Calculations on K2CO3 in P21/m with PBEsol (remark: doubtful) yield a harmonic mean of the directional hole effective masses of 4.703 mₑ.

Calculations on CoIr7 in #225 with PBEsol+SOC yield a magnetic moment of 0.2 Bohr magnetons per atom.

With SG4, we obtain for Li2ZnSiTe4 in P1 a calculated direct band gap of 0.803 eV.

With PBEsol, we obtain for CoRh4Si2 in #166 (120° spiral magnetic order) a largest local magnetic moment (spin contribution) of 1.695 Bohr magnetons and an electronic DOS in a window of about ±0.4 eV centered on the Fermi energy of 0.852 states/eV per atom.

With r²SCAN, we obtain for CuLa4O7 in #12 (P = 20 GPa) a mean atomic volume of 13 A^3/atom.

With PBEsol, we obtain for CoGaIrV in #216 an electronic DOS in a window of about ±0.2 eV centered on the Fermi energy of 0.578 states/eV per atom, an average Fermi velocity of 1.758 10⁵ m/s, a spin polarisation in the vicinity of the Fermi level of 91.36 % and a largest local magnetic moment (spin contribution) of 1.379 Bohr magnetons.

Experimentally, C4OS5 (Pc) at ambient pressure has a volume of 18.66 Å³/atom (294 K, diffraction). With r2SCAN+D3(BJ), we obtain for C4OS5 in #7 (P = 2 GPa) a mean atomic volume of 16 A^3/atom.

With PBEsol, we obtain for ScTi2FeO6 in R3 an E_f of -2.8 eV/atom.

Calculations on SrCu2GeO4 in P3221 with MS0 yield an electron effective mass of 0.56 mₑ.

With PBEsol+DMFT, we obtain for Ag3Ca2O6Ru in #12 a maximum long-time d-shell magnetic moment in the paramagnetic phase of 2.424 Bohr magnetons and a largest equal-time local magnetic moment of any d shell of 2.726 Bohr magnetons.

Calculations on BiS in #164 (under +2.4% shear between [1-100] and [0001]) with LDA yield an E(ε) − E(0) of 1.618 meV per atom and a τ of 0.847 GPa.

With PBEsol, we obtain for Al5HfNi2 in #139 ((001)-plane biaxial strain: -1.5%) a mean atomic volume of 14 A^3/atom.

With rev-vdW-DF2, we obtain for Al2SSe in #8 (remark: without LO-TO splitting) a highest Γ-point phonon frequency of 464 cm^-1.

With PBEsol+SOC, we obtain for Br3V in #12 (magnetic moments reversed on every other (100) plane) a magnetic moment of 0.0 Bohr magnetons per atom.

Calculations on Co2MoRh3 in #187 with PBEsol yield an electronic DOS in a window of about ±0.2 eV centered on the Fermi energy of 0.947 states/eV per atom, a spin polarisation in the vicinity of the Fermi level of -22.64 % and a largest local magnetic moment (spin contribution) of 1.765 Bohr magnetons.

With PET-OMat-S (machine-learned potential), we obtain for Hf3PdCoAuAl3 in P-6 (remark: without LO-TO splitting) a highest Γ-point phonon frequency of 322 cm^-1.